Calculated properties

## AlIn4P3Sb2 in Imm2, no. 44
r2SCAN meta-GGA results
enthalpy of formation: -0.31 eV/atom

## Cu2Sc2Sr3O5Te2 in I4/mmm, no. 139
r2SCAN meta-GGA results
cell volume per atom: 17.3 Å3/atom

## InLi2Pt in P4/mmm, no. 123, at the lattice parameters of PtAu2In
DFT-LDA results
density of states within about 0.2 eV of the Fermi energy: 0.348 states/eV per atom
average Fermi velocity: 7.977 10⁵ m/s

## Zn3Se2Te in C222
M11-L results
calculated smallest direct gap: 1.118 eV

## 2H-WSe2 in P63/mmc
r²SCAN+D3(BJ) results
cell volume per atom: 20.5 Å3/atom
lab value: volume = 20.15 Å³/atom (diffraction)

## TlAuSe2 in C2, no. 5
DFT (PBEsol) results
remark: without LO-TO splitting
ω_max(Γ): 193 cm-1

## SnCuPdSc in F-43m, no. 216
PET-MAD-S 1.6 (machine-learned potential) results
compression modulus: 109 GPa

## Sn2Ag3Au3 in P-6m2, no. 187
r2SCAN meta-GGA results
cell volume per atom: 19.0 Å3/atom

## Cu3K3P2 in R-3m, no. 166
WC results
calculated bandgap energy: 1.20 eV

## rhombohedral beta-CuCNS, [11-20] axis strained uniaxially by +1%
r2SCAN meta-GGA results
strain energy per atom: 0.199 meV/atom
uniaxial stress (tension positive): 0.373 GPa

## SrClBr in R-3m
HLE17 results
calculated bandgap energy: 6.25 eV

## RuGe2 in C2/m, no. 12, external pressure of 10 GPa
DFT (PBEsol) results
softest optical mode frequency at q = 0 (negative if unstable): 133.2 cm-1

## Na2LiRhH6 in P-3m1, +0.8% biaxial strain in the (0001) plane
DFT (PBEsol) results
strain energy per atom: 0.231 meV/atom
mean in-plane stress (negative in compression): 0.470 GPa

## BeCdSn2SbAs3 in Cm
r2SCAN meta-GGA results
remark: without LO-TO splitting
ω_max(Γ): 475 cm-1

## Li2In2S3Se in C2
r2SCAN meta-GGA results
a-axis length: 12.72 angstrom
b-axis lattice constant: 5.746 angstrom
c-axis lattice parameter: 5.807 angstrom
crystallographic density Dx: 3.674 g/cc
⟨dNN⟩: 2.463 angstrom
angle β between the conventional lattice vectors a and c: 116.9 degrees

## Mo3TaHf2 in Cmm2, no. 35
r2SCAN meta-GGA results
intrinsic resistivity at 300 K: 28.0 uOhm cm